Simulation summary

## willemite-II Si3N4, (111) plane strained biaxially by -1.2%
PET-OMAD-S (machine-learned potential) results
volume: 9.4 Å³/atom
measured: unstrained Si3N4 (P63/m): volume = 10.39 Å³/atom (150 K, diffraction)

## C1 Ge1 Nb2 (space group P3m1, No. 156)
GGA-PBE results
calculated band gap: 0.00 eV
measured: C1 Ge1 Nb2 (P63/mmc): band gap = 0 eV (a metal, no gap)

## Al1 Mn1 Ni1 Sn1 (space group F-43m, No. 216), constrained to the MnNiGaSn lattice
MS2 results
density of states within about 0.2 eV of the Fermi level: 0.488 states/eV per atom
mean Fermi velocity: 4.507 10⁵ m/s
spin polarisation near the Fermi level: 6.63 %
largest spin moment on one atom: 3.713 μB

## O6 Pb1 Sr2 Ti1 (space group P4mm, No. 99)
SevenNet-0 (machine-learned potential) results
remark: doubtful: it relaxed to a cell whose proportions differ from the given one's by over 8%
shear modulus (Hill average): 33.37 GPa
Young's modulus (Hill average): 86.67 GPa
energy relative to the P4/mmm structure: -42.86 meV/atom
Poisson's ratio (Hill average): 0.298
longitudinal speed of sound in a polycrystal: 4.517 km/s
transverse speed of sound in a polycrystal: 2.421 km/s

## Al2 Ba1 O6 Zr1 (space group P2_1/m, No. 11), 1.5 GPa
HSE06@PBE results
calculated band gap: 4.06 eV

## O6 Sn2 Ti1 Zr1 (space group P4mm, No. 99)
PBE+U results
mean electron mass: 0.33 m_e

## PdNi7Ge7Si (space group Pm), -0.8% biaxial strain in the (001) plane
GGA-PBE results
volume: 13.8 Å³/atom

## Fe1 Na1 Sn1 (space group P6_3/mmc, No. 194)
SevenNet-0 (machine-learned potential) results
remark: not the ground state
shear modulus (Hill average): 19.54 GPa
Young's modulus (Hill average): 50.97 GPa
elastic constant C11: 89.45 GPa
elastic constant C12: 27.63 GPa
elastic constant C13: 26.49 GPa
elastic constant C33: 58.96 GPa

## RuIrSi4 (space group P4/mmm)
GGA-PBEsol results
remark: without LO-TO splitting
top optical phonon: 325 cm-1

## Al1 O6 Pb2 Ta1 (space group Pmm2, No. 25)
HSE06@PBE results
calculated band gap: 3.02 eV

## Ag2 Al4 Mo1 Nb1 (space group Pmm2, No. 25), (100) plane strained biaxially by -0.8%
GGA-PBEsol results
density of states within about 0.2 eV of the Fermi level: 0.603 states/eV per atom
energy relative to the unstrained cell: 0.961 meV/atom
mean in-plane stress, positive in tension: -1.091 GPa

## In1 Li2 Pb1 (space group Fm-3m, No. 225), (001) plane strained biaxially by +1%
r²SCAN results
volume: 20.7 Å³/atom

## Al3PAs2 (space group Imm2)
GGA-PBEsol results
volume: 22.1 Å³/atom

## Re1 Se4 W1 (space group P2_1/m, No. 11), 4 GPa
PBE+D3(BJ) results
lattice constant a: 5.837 Å
lattice constant b: 3.242 Å
lattice constant c: 12.10 Å
density: 10.02 g/cm³
mean distance to the nearest neighbour: 2.510 Å
shortest distance from W to its first shell of neighbours: 2.508 Å

## Cu2 In1 O4 Sc1 (space group P-3m1, No. 164)
GW (G₀W₀@PBE) results
calculated smallest direct gap: 2.215 eV

## SnGe3S4 (space group Cmmm)
SevenNet-0 (machine-learned potential) results
shear modulus (Hill average): 27.05 GPa
Young's modulus (Hill average): 69.86 GPa

## Al (space group Fm-3m, No. 225)
LDA results
density: 2.836 g/cm³
mean distance to the nearest neighbour: 2.817 Å
lattice constant a: 3.983 Å
mean distance from the Al site to its 12 nearest neighbours: 2.817 Å
measured: density = 2.7 g/cm³ (cubic, 293 K), a = 4.05 Å

## TaRhCo2 (space group P4/mmm)
GGA-PBEsol results
energy of formation: -0.37 eV/atom

## Ge1 O4 Si1 (space group Cmmm, No. 65)
PBE+D3(BJ) results
mean electronic relative permittivity: 3.860

## Al1 Ga2 In3 P6 (space group Cm, No. 8)
PET-OMAD-S (machine-learned potential) results
remark: without LO-TO splitting
top optical phonon: 407 cm-1

## Br6 Cu1 K2 Pb1 (space group Fm-3m, No. 225)
SevenNet-0 (machine-learned potential) results
volume: 34.2 Å³/atom

## N6 Nb3 Ti2 W1 (space group P3m1, No. 156)
SevenNet-l3i5 (machine-learned potential) results
remark: without LO-TO splitting
top optical phonon: 607 cm-1

## elpasolite Cs2LiLaCl6, [001]–[110] shear strain: +2.25%
HSE06 results
calculated band gap: 6.31 eV

## Ag1 Br4 Sc1 (space group P2/m, No. 10)
vdW-DF-C09 results
hole mass (harmonic mean over directions): 0.945 m_e